Simulation summary

1. Ti3Pt3GeSi2 (space group No. 189): PBEsol calculated band gap 0.00 eV
2. TiYAl2O6 (space group No. 155): PBE calculated band gap 0.00 eV
3. LuYO3 (space group No. 156), on the lattice of LaYO3: HSE06@PBE calculated band gap 5.27 eV
4. 2H-PbI2 (space group P-3m1): r2SCAN+rVV10 calculated band gap 2.59 eV [experimental value: band gap 2.55 eV (a direct gap, at about 4 K, from the exciton series)]
5. lithium orthogermanate (space group No. 63): PBEsol calculated band gap 4.22 eV
6. MgZr2TiBi2 (space group No. 71), +2% biaxial strain in the (001) plane: r2SCAN calculated band gap 0.00 eV
7. MgMnSeTe (space group No. 6): LDA calculated band gap 0.00 eV
8. InCuGa2O4 (space group No. 187), +0.8% biaxial strain in the (10-10) plane: PBE calculated band gap 0.00 eV
9. niobium phosphide (space group No. 62), +1.2% biaxial strain in the (100) plane: WC calculated band gap 0.00 eV [experimental value: unstrained NbP (non-centrosymmetric tetragonal, I41md): band gap 0 eV (metallic, no gap)]
10. cubic NaTaO3 (space group Pm-3m): HSE06@PBE calculated band gap 4.14 eV [experimental value: NaTaO3 (perovskite, Pnma): band gap 4.0 eV (powder, solid-state synthesis at 850 °C)]
11. LaTiTaO6 (space group P312): GW (G0W0 from PBE) calculated band gap 5.25 eV
12. TiSi2C3 (space group No. 156): GW (G0W0 from PBE) calculated band gap 1.90 eV